{"formula": "ferroelectric sodium nitrite", "xc": "SCAN", "calculated electronic band gap [eV]": 2.8, "experiment": "optical gap = 3.14 eV (single crystal, 298 K, approximate, optical absorption edge)"}
{"formula": "cubic perovskite potassium nickel trifluoride", "xc": "r2SCANh", "formation enthalpy [eV/atom]": -2.8}
{"formula": "tetraindium triselenide (In4Se3)", "sg": "Pnnm", "xc": "vdW-DF-cx", "formation enthalpy [eV/atom]": -0.4}
{"formula": "fluorite-type barium fluoride", "xc": "r²SCAN", "static relative permittivity": 8, "experiment": "static permittivity = 7.32 (292 K, 500 Hz to 100 GHz)"}
{"formula": "orthorhombic aluminum tungstate", "xc": "r2SCAN+D4", "remark": "the highest of several in any direction", "LO phonon frequency at Γ [1/cm]": 1065}
{"formula": "Heusler Fe2VSn", "xc": "revPBE+D3", "spin magnetic moment of Fe [μ_B]": 1.32, "spin magnetic moment of V [μ_B]": 0.00}
{"formula": "LiBO2", "sg": "P21/c", "xc": "revPBE+D3", "unit-cell parameter a [Å]": 5.918, "unit-cell parameter b [Å]": 4.381, "cell parameter along the c axis [Å]": 6.262, "β [degrees]": 117.51, "experiment": "a = 5.853, b = 4.346 Å (monoclinic, infinite BO2 chains, single crystal, P2_1/c setting, single-crystal XRD, on the paper's own axes)"}
{"formula": "calcium zinc oxysulfide (CaZnOS)", "sg": "P63mc", "xc": "BEEF-vdW", "unit-cell parameter a [Å]": 3.791, "cell parameter along the c axis [Å]": 11.577, "experiment": "a = 3.757 Å (hexagonal)"}
{"formula": "rutile cobalt difluoride", "xc": "r2SCANh", "rigidity modulus μ of the isotropic aggregate [GPa]": 34.2, "isotropic Young's modulus [GPa]": 93.8, "ν_iso": 0.369, "elastic stiffness constant C11 [GPa]": 130, "elastic stiffness constant C12 [GPa]": 115, "elastic stiffness constant C13 [GPa]": 97.3, "experiment": "shear modulus = 37.71 GPa (rutile, 298 K, Hill average from single-crystal elastic constants, ultrasonic pulse), Poisson's ratio = 0.347 (rutile, 298 K, Hill average from single-crystal elastic constants, ultrasonic pulse)"}
{"formula": "ScCu2", "sg": "I4/mmm", "xc": "revTPSS", "formation enthalpy [eV/atom]": -0.2}
{"formula": "ilmenite NiTiO3", "sg": "R-3", "xc": "GGA-PBEsol", "spin magnetic moment of Ni [μ_B]": 1.45, "experiment": "ordered moment = 2.2 μB (trigonal, for Ni, 4.2 K)"}
{"formula": "MoB-type tungsten monoboride", "xc": "rVV10", "formation enthalpy [eV/atom]": -0.3, "experiment": "formation enthalpy = -17 kcal/mol (298 K)"}
{"formula": "copper aluminate spinel", "xc": "revPBE+D3", "spin magnetic moment of Cu [μ_B]": 0.63}
{"formula": "hexagonal tungsten carbide", "sg": "P-6m2", "xc": "MS2", "formation enthalpy [eV/atom]": -0.1, "experiment": "formation enthalpy = -38.1 kJ/mol (hexagonal, 298 K, error above 10%)"}
{"formula": "monoclinic KClO3", "sg": "P21/m", "xc": "BEEF-vdW", "mean atomic volume [A^3/atom]": 19, "experiment": "volume = 17.05 Å³/atom (diffraction)"}
{"formula": "sodium peroxide (Na2O2)", "sg": "P-62m", "xc": "BLYP", "calculated minimum vertical gap between the valence and conduction bands [eV]": 2.14}